Computed values

Task: estimate the PBE+D3(BJ) result for WHf3S8 [Imm2].
Answer: mean atomic volume 20.1 Å³/atom

Task: estimate the GFN1-xTB (tight binding) result for trigonal SiGe<sub>2</sub> [P-3m1].
Answer: mean atomic volume 23.5 Å³/atom

Q: What does DFT-LDA give for TiSn2S2Se4 [P3m1] (+2% uniaxial strain along [11-20])?
A: The mean atomic volume is 22.3 Å³/atom.

Task: estimate the DFT-LDA result for L11 PtCu [R-3m] (+1% biaxial strain in the (0001) plane).
Answer: mean atomic volume 13.2 Å³/atom

Task: estimate the PET-OMat-S (machine-learned potential) result for tetragonal AlFe<sub>6</sub>AsN<sub>2</sub> [I-42m].
Answer: mean atomic volume 10.7 Å³/atom

Task: estimate the DFT-LDA result for 3R-TaS2 [R3m].
Answer: mean atomic volume 18.0 Å³/atom
In experiments on TaS2 (Fmm2), the volume is 35.06 Å³/atom (diffraction).

Q: What does PET-OMAD-S+D3(BJ) (machine-learned potential) give for orthorhombic InBiO<sub>3</sub> [Pnma] (+2% equibiaxial strain in (001))?
A: The mean atomic volume is 13.6 Å³/atom.
Experiment gives unstrained InBiO3 (Pnma) a volume of 13.99 Å³/atom (diffraction).

Q: What does PET-MAD-S 1.6+D3(BJ) (machine-learned potential) give for trigonal SnZrS<sub>2</sub>Se<sub>2</sub> [P3m1] ([1-100] axis strained uniaxially by -2%)?
A: The mean atomic volume is 24.1 Å³/atom.

Q: What does SevenNet-l3i5 (machine-learned potential) give for InGaNSb [R3m]?
A: The mean atomic volume is 22.5 Å³/atom.

Q: What does SevenNet-0 (machine-learned potential) give for trigonal ordered Cd<sub>0.5</sub>Zn<sub>0.5</sub>Se [P3m1]?
A: The mean atomic volume is 26.7 Å³/atom.

Task: estimate the DFT (PBEsol) result for inverse perovskite Ba3PbO [Pm-3m].
Answer: mean atomic volume 31.7 Å³/atom
In the lab, it shows a volume of 32.54 Å³/atom (diffraction).

Q: What does rev-vdW-DF2 give for monoclinic ordered W<sub>0.5</sub>Mo<sub>0.5</sub>O<sub>3</sub> [P2<sub>1</sub>/m] (+1.5% equibiaxial strain in (001))?
A: The mean atomic volume is 12.8 Å³/atom.

Q: What does r2SCAN+D4 give for CsCl-type HgLa [Pm-3m]?
A: The mean atomic volume is 29.3 Å³/atom.
In experiments on HgLa (Pm-3m), the volume is 28.25 Å³/atom (diffraction).

Q: What does DFT (PBEsol) give for rutile-type ZrO2 [P42/mnm] (-1.5% biaxial strain in the (001) plane)?
A: The mean atomic volume is 12.5 Å³/atom.
Measurements on unstrained ZrO2 (P21/c) find a volume of 11.70 Å³/atom (diffraction).

Task: estimate the WC result for B2 CoGa [Pm-3m].
Answer: mean atomic volume 11.7 Å³/atom
In experiments on CoGa (Pm-3m), the volume is 11.92 Å³/atom (diffraction).

Task: estimate the MACE-MPA-0 (machine-learned potential) result for trigonal Cd<sub>4</sub>As<sub>2</sub>S [P3m1] (-2% equibiaxial strain in (0001)).
Answer: mean atomic volume 29.7 Å³/atom

Task: estimate the PET-OMat-S (machine-learned potential) result for rhombohedral CoRu [R-3m].
Answer: mean atomic volume 12.4 Å³/atom

Task: estimate the DFT (PBE) result for cristobalite-like BPO<sub>4</sub> ([110] axis strained uniaxially by -1.5%).
Answer: mean atomic volume 10.9 Å³/atom
Experiment gives unstrained BPO4 (I-4) a volume of 10.38 Å³/atom (diffraction).

Q: What does SevenNet-0 (machine-learned potential) give for orthorhombic GaFe<sub>2</sub>N<sub>3</sub> [Imm2]?
A: The mean atomic volume is 10.4 Å³/atom.

Q: What does MACE-MPA-0 (machine-learned potential) give for rhombohedral Ti<sub>2</sub>NbHf<sub>2</sub>C<sub>5</sub> [R3m]?
A: The mean atomic volume is 11.4 Å³/atom.

Task: estimate the MACE-MPA-0 (machine-learned potential) result for tetragonal Ru<sub>3</sub>Sr<sub>2</sub>BaO<sub>9</sub> [P4/mmm].
Answer: mean atomic volume 12.9 Å³/atom

Task: estimate the rigid-ion Morse (force field) result for Sr2TiSnO6 [I4/m] (-1.6% uniaxial strain along [001]) (remark: doubtful).
Answer: mean atomic volume 12.7 Å³/atom

Q: What does DFT (PBEsol) give for CaIrO3-type NiNaF<sub>3</sub>?
A: The mean atomic volume is 11.1 Å³/atom.
In experiments on it, the volume is 11.26 Å³/atom (293 K, diffraction).

Q: What does PBE+D3(BJ) give for tetragonal PdAs<sub>2</sub> [I4/mmm] (+2.4% equibiaxial strain in (001))?
A: The mean atomic volume is 17.3 Å³/atom.
As measured, unstrained PdAs2 (Pa-3) has a volume of 17.87 Å³/atom (diffraction).